Calculated properties

When barium chromium nickel arsenide (BaCrNiAs₂) (#119) (8 GPa) is calculated with optPBE-vdW, the magnetic moment is 0.4 μB/atom.
When barium tantalum tin oxide (Ba₂TaSnO₆) (#123) (uniaxially strained by -1.5% along [110]) is calculated with r2SCAN+SOC, the density of states within about 0.2 eV of the Fermi level is 0.116 states/eV per atom, the energy relative to the unstrained cell is 2.290 meV/atom and the uniaxial stress, positive in tension is -3.393 GPa.
When KTlLi4Nb2S8 (Pm) is calculated with HSE06 hybrid DFT (remark: without LO-TO splitting), the highest zone-center phonon is 498 cm-1.
When titanium vanadium tungsten nitride (TiVW₂N₄) (#25) is calculated with MACE-MPA-0 (machine-learned potential), the bulk modulus is 401 GPa.
We ran PET-MAD-S 1.6 (machine-learned potential) on ZrSn2 (I4/mcm) (on the lattice of NbSn2) (remark: without LO-TO splitting) and found that its highest zone-center phonon is 276 cm-1.
We ran MACE-MPA-0 (machine-learned potential) on strontium tungsten sulfide (SrWS₄) (#88) and found that its volume is 26 Å³/atom.
When ordered Ge₀.₁₂₅Si₀.₈₇₅ (#215) (uniaxially strained by -1.2% along [111]) is calculated with HSE06 hybrid DFT, the computed smallest direct gap is 0.875 eV.
We ran SCAN on intermetallic CaPtCu₄ (#187) and found that its formation energy is -0.4 eV/atom.
When SnGeSi (#156) is calculated with SevenNet-l3i5 (machine-learned potential), the lowest optical phonon at the zone centre (negative if imaginary) is 47.35 cm⁻¹.
We ran RPA@r2SCAN on CsGaSbH (P3m1) and found that its formation energy is -0.4 eV/atom.
We ran DFT (PBEsol) on intermetallic Zr₂TaRu₆Al₃ (#65) (cell parameters taken from Zr₂TaRu₆In₃) and found that its density of states within about 0.4 eV of the Fermi level is 0.526 states/eV per atom.
We ran DFT (PBEsol) on ZnPd5As (P4/mmm) (on the lattice of MgPd5As) and found that its density of states within about 0.2 eV of the Fermi level is 0.444 states/eV per atom.
When Ta3B2S (P63/mmc) is calculated with MS1, the volume is 13 Å³/atom.
We ran r2SCAN0 on ordered In₀.₄Ga₀.₆As₀.₄Sb₀.₆ (#160) and found that its volume is 28 Å³/atom.
When intermetallic Be₅Zr (#191) is calculated with DFT (PBEsol), the density of states within about 0.2 eV of the Fermi level is 0.289 states/eV per atom, the shear modulus (Hill average) is 113.5 GPa, the Young's modulus (Hill average) is 263.8 GPa, the elastic constant C11 is 248.0 GPa, the elastic constant C12 is 89.75 GPa and the elastic constant C13 is 54.98 GPa.
When IrAsTe (#31) is calculated with optB86b-vdW, the lowest optical phonon at the zone centre (negative if imaginary) is 92.69 cm⁻¹.
When MgCN₂ (#166) (biaxial ε_∥ = +0.75%, (0001) plane) is calculated with HSE06 hybrid DFT, the computed smallest direct gap is 5.837 eV, the energy relative to the unstrained cell is 0.527 meV/atom and the mean in-plane stress, positive in tension is 1.313 GPa.
We ran HSE12s on intermetallic SrMg₂Ag₃ (#191) and found that its density of states within about 0.4 eV of the Fermi level is 0.402 states/eV per atom.
We ran DFT (PBEsol) on intermetallic TaWMoRu (#216) and found that its computed band gap is 0.0 eV.
Experiment gives Mg0.25Zn0.75O (alloy, P63mc) a band gap of 3.83 eV (film, optical absorption). We ran HSE06 hybrid DFT on ordered Mg₀.₂₅Zn₀.₇₅O (#115) (+3% biaxial strain parallel to (001), zero out-of-plane strain) and found that its computed smallest direct gap is 2.768 eV.
When ordered Al₀.₁₂₅In₀.₇₅Ga₀.₁₂₅N (#156) is calculated with PET-OMAD-S (machine-learned potential) (remark: without LO-TO splitting), the highest zone-center phonon is 727 cm-1.
When Mg2PbSiSb4 (I-4) is calculated with PET-OMat-S (machine-learned potential), the lowest optical phonon at the zone centre (negative if imaginary) is 37.55 cm⁻¹.
We ran DFT (PBEsol) on ordered In₀.₇₅Ga₀.₂₅P₀.₇₅As₀.₂₅ (#160) (remark: without LO-TO splitting) and found that its highest zone-center phonon is 351 cm-1.
We ran HISS on intermetallic BaIr₂Co (#160) (remark: doubtful) and found that its volume is 23 Å³/atom.
When CrB (Cmcm) is measured, the volume is 8.50 Å³/atom (diffraction). We ran PET-OMAD-S (machine-learned potential) on chromium boride (CrB) (#63) and found that its volume is 8 Å³/atom.
We ran MS2 on AgRbSb₂S₄ (#5) (cell parameters taken from RbKSb₂S₄) (remark: doubtful: a control may not isolate what it is meant to, or may not be quite as described) and found that its computed band gap is 1.6 eV.
When intermetallic Mg₂LaAg (#216) is calculated with optPBE-vdW, the lowest optical phonon at the zone centre (negative if imaginary) is 85.71 cm⁻¹.
When barium calcium magnesium antimonide (Ba₂CaMg₆Sb₆) (#162) is calculated with MS0 (remark: doubtful: it includes the strain energy of another functional's geometry), the energy of mixing from CaMg2Sb2 and BaMg2Sb2 in the P-3m1 structure is 12.56 meV/atom.
We ran PET-OMat-S (machine-learned potential) on Ru₂SrGeP (#107) and found that its bulk modulus is 74 GPa.
We ran DFT (PBEsol) on zirconium ruthenium carbide (ZrRuC) (#189) and found that its lowest optical phonon at the zone centre (negative if imaginary) is 140.1 cm⁻¹.
We ran r2SCAN+SOC on intermetallic Zr₂VAl₃ (#166) and found that its density of states within about 0.2 eV of the Fermi level is 0.744 states/eV per atom, its largest spin moment on one atom is 1.286 μB and its largest orbital moment on one atom, in size is 0.038 μB.
When Bi2Si2O7 (C2/m) is calculated with SevenNet-l3i5 (machine-learned potential) (remark: without LO-TO splitting), the highest zone-center phonon is 1006 cm-1.